GGA-PBEsol predicts that tetragonal Hf$_{5}$Os$_{4}$Co (P4/mmm) (-1.5% biaxial strain parallel to (001)) has a perpendicular strain ε$_{⊥}$ along the (001) normal of 1.221 %.
GGA-PBEsol predicts that NiAg2 (C2/m) (at 16 GPa) has a calculated E$_{gap}$ of 0.00 eV.
r2SCAN+rVV10 gives orthorhombic Pd$_{6}$AgAl$_{2}$ (Fmmm) a cell volume per atom of 14.6 Å^3/atom.
HSE predicts that monoclinic MnRu$_{2}$Co$_{3}$ (C2/m) has a magnetization M of 1.89 μB per atom.
LDA predicts that orthorhombic Ba$_{3}$Ga$_{2}$Ge$_{2}$ (Immm) (+1.2% biaxial strain parallel to (001)) has an average DOS within approximately ±0.2 eV of the Fermi level of 0.352 states/eV per atom.
GGA-PBEsol gives hexagonal SrNiCu$_{4}$ (P$\bar{6}$m2) a cell volume per atom of 15.0 Å^3/atom.
GGA-PBEsol predicts that cubic WMnFeGa (F$\bar{4}$3m) has a c$_{44}$ of 147.4 GPa, a polycrystalline Poisson's ratio ν (Hill average) of 0.287, a longitudinal acoustic velocity (polycrystalline average) of 6.042 km s⁻¹, a transverse wave speed c$_{T}$ in a polycrystalline solid of 3.304 km s⁻¹ and a Debye temperature from elastic wave velocities of 476.1 K.
r²SCAN predicts that hexagonal Hf$_{6}$RhIn$_{2}$ (P$\bar{6}$2m) has an average DOS within approximately ±0.2 eV of the Fermi level of 0.939 states/eV per atom.
r2SCAN+rVV10 predicts that rhombohedral As$_{2}$SeTe$_{2}$ (R$\bar{3}$m) has a c$_{13}$ of 18.19 GPa, a c$_{33}$ of 36.15 GPa, a c$_{44}$ of 15.76 GPa and a polycrystalline Poisson's ratio ν (Hill average) of 0.232.
HSE gives hexagonal cobalt monogermanide (P6$_{3}$/mmc) (input structure: wurtzite (B4)) (remark: doubtful: it includes the strain energy of another functional's geometry) a ΔH$_{f}$ of 0.64 eV atom⁻¹.
GGA-PBEsol gives triclinic SnGe$_{2}$C$_{3}$Si$_{2}$ (P1) (-2.4% biaxial strain parallel to (001)) a cell volume per atom of 13.9 Å^3/atom.
r2SCANh gives monoclinic C$_{5}$H$_{10}$N$_{2}$Se$_{2}$ (C2/c) (at the lattice parameters of C$_{5}$H$_{10}$N$_{2}$S$_{2}$) a calculated E$_{gap}$ of 3.61 eV.
r²SCAN predicts that rhombohedral Ba$_{2}$BiTaO$_{6}$ has a cell volume per atom of 15.8 Å^3/atom.
AM05 predicts that Ca4TeSF4 (Cmmm) has an optical transition energy (median) of 5.621 eV.
GGA-PBEsol predicts that orthorhombic TiV$_{4}$Mo (Cmmm) has a cell volume per atom of 13.8 Å^3/atom.
PET-OMat-S (machine-learned potential) predicts that orthorhombic La$_{2}$MoO$_{6}$ (Ccce) (remark: without LO-TO splitting) has a highest Γ-point phonon frequency of 798 cm⁻¹.
r²SCAN predicts that monoclinic Cu$_{2}$HgGeSe$_{2}$Te$_{2}$ (C2) has a ΔH$_{f}$ of -0.22 eV atom⁻¹.
r2SCAN+D3(BJ)-ATM gives C8H12O4 (P-1) a cell volume per atom of 8.0 Å^3/atom. In experiments on it, the volume is 8.83 Å³/atom (296 K, diffraction).
GLLB-SC predicts that monoclinic BaCa$_{3}$Zn$_{2}$N$_{2}$As$_{2}$ (Pm) has a hole effective mass (harmonic mean over directions) of 0.266 m_0.
rev-vdW-DF2 predicts that Ta2SnS2Se4 (P3m1) has an average DOS within approximately ±0.2 eV of the Fermi level of 0.561 states/eV per atom.
GGA-PBEsol predicts that monoclinic Al$_{5}$P$_{3}$As$_{2}$ (C2) has a hole effective mass (harmonic mean over directions) of 0.303 m_0.
LDA predicts that TiNiGe half-Heusler has a ΔH$_{f}$ of -0.79 eV atom⁻¹.
r²SCAN predicts that monoclinic Ag$_{2}$Al$_{2}$SeS$_{3}$ (C2/m) has a calculated E$_{gap}$ of 2.63 eV.
HSE gives cubic NiPtPdCu (F$\bar{4}$3m) a cell volume per atom of 13.3 Å^3/atom.